Ti12ZrHf3Ba16O48 (I4mm) by HSEsol => bandgap calculated with spin–orbit coupling (SOC) 3.61 eV, crystal density 6.73 g/cm^3, energy relative to competing phases 5 meV per atom
Sr2OCl2 (Ibam), Ti on Sr's site by the study of a defect in HSE06 (with r2SCAN+rVV10's lattice and size correction) => donor ionisation energy E_C − E_D calculated with HSE06 1.10 eV, HSE06 energy separation between the deepest defect level and the nearest band edge 2.33 eV
Ni16Co13 (I-43m) by r²SCAN => net magnetic moment μ 1.22 Bohr magnetons per atom
Sc8Mg48Li7NaO64 (I4/mmm) by r²SCAN => enthalpy of formation -3.03 eV per atom
SnS2 (Fd-3m) by HSE06 => calculated VBM–CBM gap 2.01 eV [lab value: SnS2 (P-3m1): band gap 2.29 eV (300 K, piezoreflectance)]
AlInCu2S4 (I-4) by an optimally tuned hybrid with spin-orbit coupling => calculated VBM–CBM gap 2.32 eV
(112)-oriented CuPtCa surface (Pnma) by r2SCAN+rVV10 => work function 3.59 eV
YSc3O6 (P21/m) by r²SCAN => crystal density 4.62 g/cm^3, energy relative to competing phases 43 meV per atom, atomisation energy per atom 7.13 eV per atom